Calculated properties

Pt2SnS6 in P-3m1
functional: PBE+D3(BJ)
remark: without LO-TO splitting
highest zone-center phonon frequency: 354 cm-1

NiAs-type MnSe, ε_biax = -1% in the (0001) plane
functional: PET-OMat-S (machine-learned potential)
remark: without LO-TO splitting
highest zone-center phonon frequency: 183 cm-1

CuCo2Fe in P4/mmm
functional: PET-OMat-S (machine-learned potential)
remark: without LO-TO splitting
highest zone-center phonon frequency: 273 cm-1

B20 CoGe, at a pressure of 4 GPa
functional: DFT-LDA
remark: without LO-TO splitting
highest zone-center phonon frequency: 313 cm-1

ScSbSe2Te in R3m
functional: PET-OMAD-S+D3(BJ) (machine-learned potential)
remark: without LO-TO splitting
highest zone-center phonon frequency: 265 cm-1

BaI2 in P-3m1
functional: PBE+D3(BJ)
remark: without LO-TO splitting
highest zone-center phonon frequency: 98 cm-1

ZnGeBr6, two-dimensional crystal
functional: DFT (PBE)
remark: without LO-TO splitting
highest zone-center phonon frequency: 250 cm-1

α-Ti in P63/mmc
functional: DFT-LDA
remark: without LO-TO splitting
highest zone-center phonon frequency: 204 cm-1

Pb3SnS4 in Cmmm, at a pressure of 4 GPa
functional: DFT (PBEsol)
remark: without LO-TO splitting
highest zone-center phonon frequency: 259 cm-1

Al2PSb in R3m, at 2 GPa
functional: DFT (PBEsol)
remark: without LO-TO splitting
highest zone-center phonon frequency: 428 cm-1

MgZn5O6 in Cm
functional: SevenNet-l3i5 (machine-learned potential)
remark: without LO-TO splitting
highest zone-center phonon frequency: 551 cm-1

TiN, -4.5% equibiaxial strain in (001), other strain components zero
functional: GFN1-xTB (tight binding)
remark: without LO-TO splitting
highest zone-center phonon frequency: 422 cm-1

HfSiC2 in P3m1, shear strain of +1.5% between the [1-100] and [0001] directions
functional: DFT (PBE)
remark: without LO-TO splitting
highest zone-center phonon frequency: 804 cm-1

NaO4I in I41/a, +2.4% axial strain along [110] at fixed cross-section
functional: CHGNet 0.3.0 (machine-learned potential)
remark: without LO-TO splitting
highest zone-center phonon frequency: 751 cm-1
experiment: unstrained NaO4I (I41/a): highest zone-centre phonon = 847.3 cm⁻¹ (powder, 293 K, Raman)

Co3Pt in Pm-3m, at 5 GPa
functional: SevenNet-l3i5 (machine-learned potential)
remark: without LO-TO splitting
highest zone-center phonon frequency: 234 cm-1

Ga3AlP4 in P3m1, +2% uniaxial strain along [0001], other dimensions held
functional: DFT (PBEsol)
remark: without LO-TO splitting
highest zone-center phonon frequency: 428 cm-1

In4Se3S in P3m1
functional: PET-OMat-S+D3(BJ) (machine-learned potential)
remark: without LO-TO splitting
highest zone-center phonon frequency: 258 cm-1

tetragonal BaO2 in I4/mmm
functional: PBE+D3(BJ)
remark: without LO-TO splitting
highest zone-center phonon frequency: 882 cm-1
experiment: highest zone-centre phonon = 843 cm⁻¹ (powder, Raman)

Zr4HfO10 in R-3m
functional: MACE-MPA-0 (machine-learned potential)
remark: without LO-TO splitting
highest zone-center phonon frequency: 631 cm-1

In3GaAs3Sb in Amm2
functional: DFT-LDA
remark: without LO-TO splitting
highest zone-center phonon frequency: 223 cm-1

CsCdI2Br in Pmmm, +2.4% uniaxial strain along [010]
functional: DFT (PBEsol)
remark: without LO-TO splitting
highest zone-center phonon frequency: 131 cm-1

InYAl2N4 in P3m1
functional: PET-MAD-S 1.6 (machine-learned potential)
remark: without LO-TO splitting
highest zone-center phonon frequency: 836 cm-1

NbHf2TiSi4 in Pmmm
functional: MACE-MPA-0 (machine-learned potential)
remark: without LO-TO splitting
highest zone-center phonon frequency: 365 cm-1

half-Heusler BiNiY in F-43m
functional: DFT (PBEsol)
remark: without LO-TO splitting
highest zone-center phonon frequency: 185 cm-1

Hf2Pb3O7 in I4/mmm
functional: MACE-MPA-0 (machine-learned potential)
remark: without LO-TO splitting
highest zone-center phonon frequency: 688 cm-1

NbTa2N3 in R32
functional: SevenNet-l3i5 (machine-learned potential)
remark: without LO-TO splitting
highest zone-center phonon frequency: 568 cm-1

Os in P63/mmc, +0.75% biaxial strain in the (0001) plane
functional: DFT (r2SCAN)
remark: without LO-TO splitting
highest zone-center phonon frequency: 221 cm-1

Hg5Se2Te3 in Cm
functional: PET-OMAD-S (machine-learned potential)
remark: without LO-TO splitting
highest zone-center phonon frequency: 165 cm-1

sellaite (MgF2)
functional: DFT (PBEsol)
remark: without LO-TO splitting
highest zone-center phonon frequency: 507 cm-1
experiment: highest zone-centre phonon = 515 cm⁻¹ (polarized Raman scattering at room temperature)

Al4InSb5 in R3m
functional: DFT (PBEsol)
remark: without LO-TO splitting
highest zone-center phonon frequency: 323 cm-1

MoSSe, two-dimensional crystal, biaxial strain ε_∥ = +1%
functional: PET-OMAD-S (machine-learned potential)
remark: without LO-TO splitting
highest zone-center phonon frequency: 417 cm-1

Al4SbP3 in P-43m
functional: MACE-MPA-0+D3(BJ) (machine-learned potential)
remark: without LO-TO splitting
highest zone-center phonon frequency: 401 cm-1